{"compound": "hexagonal ordered TlI0.5Br0.5", "space_group": "P6_3/mmc, No. 194", "method": "r2SCAN meta-GGA", "atomic volume [Å³/atom]": 40.4}
{"compound": "clinopyroxene CaZnGe2O6", "space_group": "C2/c", "method": "HSE06 hybrid DFT", "calculated band gap Eg [eV]": 4.55}
{"compound": "cubic cesium manganese iodide Cs2MnI6", "space_group": "Fm-3m, No. 225", "method": "r2SCAN+rVV10", "formation energy per atom [eV atom⁻¹]": -1.09}
{"compound": "Hf2Cd", "space_group": "I4/mmm", "method": "r2SCAN meta-GGA", "theoretical density [g/cm³]": 12.00, "formation energy ΔEcp relative to the most competing phases [meV/atom]": -17, "atomisation energy per atom [eV atom⁻¹]": 4.69, "total density of states (TDOS) at EF [per eV per atom]": 0.78}
{"compound": "tetragonal SrPd2Cd2 intermetallic", "space_group": "I4/mmm, No. 139", "method": "DFT (PBEsol)", "electron-phonon-coupling-weighted log-average phonon energy [meV]": 9.0, "electron–phonon coupling constant times mean square phonon energy [meV²]": 27}
{"compound": "orthorhombic potassium beryllium fluoride K3Be2F7", "space_group": "C222_1, No. 20", "method": "r2SCAN+rVV10", "atomic volume [Å³/atom]": 14.8}
{"compound": "B1 lanthanum arsenide", "method": "r2SCAN+rVV10", "atomic volume [Å³/atom]": 29.4, "experiment": "volume = 29.09 Å³/atom (diffraction)"}
{"compound": "SrMg4Sn4", "space_group": "P4/mmm", "method": "r2SCAN meta-GGA", "magnetic moment per atom [μ_B/atom]": 0.00}
{"compound": "orthorhombic LaNi2Al3 intermetallic", "space_group": "Cmcm, No. 63", "method": "phonons alone in r2SCAN, at 300 K", "electron mean free path λ at 300 K (r2SCAN) [nm]": 9.3}
{"compound": "LiMgAs", "space_group": "F-43m", "method": "r2SCAN meta-GGA", "formation energy per atom [eV atom⁻¹]": -0.89}
{"compound": "tetragonal cesium palladium fluoride Cs3PdF5", "space_group": "P4/mbm, No. 127", "method": "the Bethe-Salpeter equation (on r2SCAN's bands)", "exciton singlet–triplet splitting [meV]": 572.5, "S1 exciton binding energy (BSE) [eV]": 4.539, "offset above S1 of the lowest singlet exciton that is not optically dark [meV]": 3477}
{"compound": "tetragonal copper zinc gallium sulfide CuZn2GaS4", "space_group": "P-42m, No. 111", "method": "r2SCAN meta-GGA", "formation energy per atom [eV atom⁻¹]": -0.84}
{"compound": "orthorhombic CHF", "space_group": "Amm2, No. 38", "method": "HSE06 hybrid DFT", "calculated direct gap Eg^dir [eV]": 7.93}
{"compound": "Rb2Pt", "space_group": "P63/mmc", "method": "r2SCAN+rVV10", "atomic volume [Å³/atom]": 32.2}
{"compound": "Bi2SiO5", "space_group": "Cmc21", "method": "r2SCAN meta-GGA", "theoretical density [g/cm³]": 7.82, "formation energy ΔEcp relative to the most competing phases [meV/atom]": 11, "atomisation energy per atom [eV atom⁻¹]": 4.91}
{"compound": "Ac2O2Te", "space_group": "I4/mmm", "method": "r2SCAN meta-GGA", "theoretical density [g/cm³]": 8.24, "formation energy ΔEcp relative to the most competing phases [meV/atom]": -242, "atomisation energy per atom [eV atom⁻¹]": 6.28}